Computed values

Calculations on rhombohedral Ga3AlP2Sb2 (R3m) (+1.2% uniaxial strain along [11-20]) with r2SCAN yield a lowest optical phonon at the zone centre (negative if imaginary) of 43.03 cm⁻¹.
Calculations on Ca2PbBr6 (C2/m) (+2.4% biaxial strain in the (001) plane, other dimensions held) with rVV10 yield a lowest optical phonon at the zone centre (negative if imaginary) of 14.70 cm⁻¹.
Calculations on rhombohedral TiSi6C7 (R3m) with PBEsol yield a lowest optical phonon at the zone centre (negative if imaginary) of 67.17 cm⁻¹, a mean electronic relative permittivity of 8.915, a mean lattice thermal conductivity at 300 K of 139.1 W/(m K), a lattice thermal conductivity across the c axis at 300 K of 188.3 W/(m K), a lattice thermal conductivity along the c axis at 300 K of 40.85 W/(m K) and a mean lattice thermal conductivity at 300 K with a single isotope of each element of 158.8 W/(m K).
With SevenNet-l3i5 (machine-learned potential), we obtain for cubic Cs2NaHgF6 (Fm-3m) (at 4 GPa) a lowest optical phonon at the zone centre (negative if imaginary) of 61.64 cm⁻¹.
With PET-OMat-S (machine-learned potential), we obtain for tetragonal LaHf2Ni (P4/mmm) a lowest optical phonon at the zone centre (negative if imaginary) of 48.11 cm⁻¹.
Calculations on orthorhombic GaAl2N3 (Imm2) (on the lattice of ScAl2N3) with r2SCAN yield a lowest optical phonon at the zone centre (negative if imaginary) of 216.5 cm⁻¹, a mean electronic relative permittivity of 4.830 and a long-wavelength refractive index (mean over directions) of 2.198. Experiment gives GaAl2N3 (alloy, P63mc) a refractive index of 2.174 (film, in the basal plane, prism coupling at 632.8 nm).
With PBEsol, we obtain for hexagonal Sc2AsTe (P63/mmc) a lowest optical phonon at the zone centre (negative if imaginary) of 82.58 cm⁻¹.
Calculations on tetragonal LaRu2Ge2 (I4/mmm) with PBEsol yield a lowest optical phonon at the zone centre (negative if imaginary) of 104.8 cm⁻¹.
Calculations on InGaS3 (Cmc21) (+1.5% biaxial strain in the (010) plane) with r²SCAN+D3(BJ) (remark: doubtful) yield a lowest optical phonon at the zone centre (negative if imaginary) of 43.76 cm⁻¹.
With r2SCAN, we obtain for orthorhombic Hf3TiIn (Imm2) (+3% uniaxial strain along [100]) a lowest optical phonon at the zone centre (negative if imaginary) of 51.72 cm⁻¹.
With r2SCAN, we obtain for rhombohedral Ti2CrN (R-3m) (on the lattice of Zr2CrN) a lowest optical phonon at the zone centre (negative if imaginary) of 56.92 cm⁻¹.
Calculations on orthorhombic Rb2BeO2 (Ibam) with HSE06 yield a lowest optical phonon at the zone centre (negative if imaginary) of 45.71 cm⁻¹.
With HSE06, we obtain for rhombohedral Sn4S7Te (R3m) a lowest optical phonon at the zone centre (negative if imaginary) of 58.58 cm⁻¹.
With vdW-DF, we obtain for monoclinic CaPdO3 (C2/m) a lowest optical phonon at the zone centre (negative if imaginary) of -119.8 cm⁻¹.
With PBEsol, we obtain for tetragonal K2HgSnSe4 (I-42m) a lowest optical phonon at the zone centre (negative if imaginary) of 37.11 cm⁻¹.
With PBEsol, we obtain for trigonal MgCdZn4O6 (P3m1) a lowest optical phonon at the zone centre (negative if imaginary) of 36.16 cm⁻¹, a mean lattice thermal conductivity at 300 K of 13.09 W/(m K), a lattice thermal conductivity across the c axis at 300 K of 17.05 W/(m K) and a mean lattice thermal conductivity at 300 K with a single isotope of each element of 13.96 W/(m K).
Calculations on monoclinic Pb2Cd2S3Te (Pm) (+4.5% uniaxial strain along [010], other dimensions held) with r2SCAN yield a lowest optical phonon at the zone centre (negative if imaginary) of 25.51 cm⁻¹, a mean electronic relative permittivity of 7.537 and a long-wavelength refractive index (mean over directions) of 2.745.
With r2SCAN, we obtain for orthorhombic VPd3Au2 (Cmmm) (on the lattice of TiPd3Au2) a lowest optical phonon at the zone centre (negative if imaginary) of 82.33 cm⁻¹.
With PBEsol, we obtain for orthorhombic Li4Be4AsP3 (Imm2) a lowest optical phonon at the zone centre (negative if imaginary) of 96.42 cm⁻¹, a mean electronic relative permittivity of 10.98 and a long-wavelength refractive index (mean over directions) of 3.313.
Calculations on rhombohedral CsNS3 (R3m) with HSE06 (remark: doubtful: the cell may not be fully relaxed) yield a lowest optical phonon at the zone centre (negative if imaginary) of 25.82 cm⁻¹.
With PET-MAD-S 1.6 (machine-learned potential), we obtain for Pb2GeTe2F2 (P-4m2) (on the lattice of Ba2GeTe2F2) a lowest optical phonon at the zone centre (negative if imaginary) of -61.56 cm⁻¹.
With HSE06, we obtain for orthorhombic HfSc3Ir2 (Fmm2) a lowest optical phonon at the zone centre (negative if imaginary) of 105.9 cm⁻¹.
Calculations on HP1-SiS2 (P21/c) with LDA yield a lowest optical phonon at the zone centre (negative if imaginary) of 82.63 cm⁻¹.
With r2SCAN, we obtain for orthorhombic Ga5As2Sb3 (Imm2) a lowest optical phonon at the zone centre (negative if imaginary) of 52.83 cm⁻¹.